We ran DFT (LDA) on Ba2TiS2Se2 (space group I4/mmm) (on the lattice of Ba2HfS2Se2) and found that its density of states within about 0.2 eV of the Fermi level is 0.361 states/eV per atom.
When ordered Si0.5Ge0.125Sn0.375 (space group #146) is calculated with DFT (PBEsol), the elastic Debye temperature is 292.4 K.
Measurements on ZnS (P63mc) find a volume of 19.81 Å³/atom (diffraction). We ran Stillinger-Weber (force field) on ZnS (space group P3m1) and found that its volume is 19.7 Å³ per atom.
We ran hybrid DFT (HSE06) on Nb3Au (space group #123) and found that its density of states within about 0.2 eV of the Fermi level is 0.652 states/eV per atom and its mean Fermi velocity is 5.219 10⁵ m/s.
We ran DFT (PBEsol) on ZrAl2Si (space group #63) (remark: without LO-TO splitting) and found that its highest zone-center phonon frequency is 383 cm⁻¹.
We ran r2SCAN+rVV10 on Ta2CN (space group #156) (biaxial ε_∥ = -2%, (0001) plane) and found that its volume is 13.1 Å³ per atom.
When Zr6PtCu (space group #200) is calculated with MACE-MPA-0 (machine-learned potential), the shear modulus (Hill average) is 33.45 GPa, the Young's modulus (Hill average) is 92.13 GPa, the elastic constant C11 is 183.0 GPa, the elastic constant C12 is 95.63 GPa, the elastic constant C44 is 27.97 GPa and the Poisson's ratio (Hill average) is 0.377.
We ran DFT (PBEsol) on Na4HClBr2 (space group P2/m) and found that its volume is 22.4 Å³ per atom.
When TiIrNiGe (space group I-4m2) is calculated with DFT (PBEsol), the lowest optical phonon at the zone centre (negative if imaginary) is 121.5 cm⁻¹.
When LaAuZn2Sn (space group Imm2) is calculated with DFT (r2SCAN), the volume is 21.8 Å³ per atom.
Measurements on Mg0.5Zn0.5O (alloy, P63mc) find a band gap of 4.5 eV (film). We ran DSH on ordered Mg0.5Zn0.5O (space group #115) (P = 4.5 GPa) and found that its computed smallest direct gap is 5.241 eV.
We ran HISS on ZrPtAg (space group #107) (in the unit cell of TiPtAg) and found that its density of states within about 0.2 eV of the Fermi level is 0.251 states/eV per atom and its mean Fermi velocity is 7.405 10⁵ m/s.
When h-ZrRuP is calculated with rMS-RPBEl, the volume is 15.2 Å³ per atom.
We ran DFT (LDA) on half-Heusler TaPtGa and found that its mean electron effective mass is 0.17 electron masses.
We ran TPSSh on In4S4TeSe (space group Imm2) (+4.5% shear strain between [010] and [001]) and found that its computed band gap is 2.33 eV.
We ran hybrid DFT (HSE06) on Ti6ZnSn (space group Pm-3) and found that its lowest optical phonon at the zone centre (negative if imaginary) is 117.1 cm⁻¹.
We ran hybrid DFT (HSE06) on KICl2 (space group P63/mmc) and found that its lattice constant a is 5.043 Å, its lattice constant c is 15.58 Å, its density is 2.293 g/cm³ and its mean distance to the nearest neighbour is 2.717 Å.
When TiVInC (space group P-3m1) is calculated with PET-OMAD-S (machine-learned potential) (remark: without LO-TO splitting), the highest zone-center phonon frequency is 687 cm⁻¹.
When BaZrCu (space group P4/nmm) (on the lattice of BaZrPt) is calculated with hybrid DFT (HSE06), the density of states within about 0.2 eV of the Fermi level is 0.975 states/eV per atom.
When CrMn2Ni (space group #123) is calculated with optB88-vdW (remark: doubtful), the net magnetic moment is 1.18 μB per atom.
When SrMg2Ti2O7 (space group #44) (-2% axial strain in the [100] direction) is calculated with DFT (PBEsol), the lowest optical phonon at the zone centre (negative if imaginary) is 67.42 cm⁻¹, the mean electronic relative permittivity is 4.946 and the long-wavelength refractive index (mean over directions) is 2.224.
When ordered La2GaAl2Sn0.5Ge0.5 (space group #44) is calculated with hybrid DFT (HSE06), the formation energy is -0.75 eV per atom.
We ran hybrid DFT (HSE06) on FeMg2 (space group #63) and found that its volume is 18.7 Å³ per atom.
When K2Pt3Se4 (space group #69) is calculated with vdW-DF-cx, the volume is 25.6 Å³ per atom.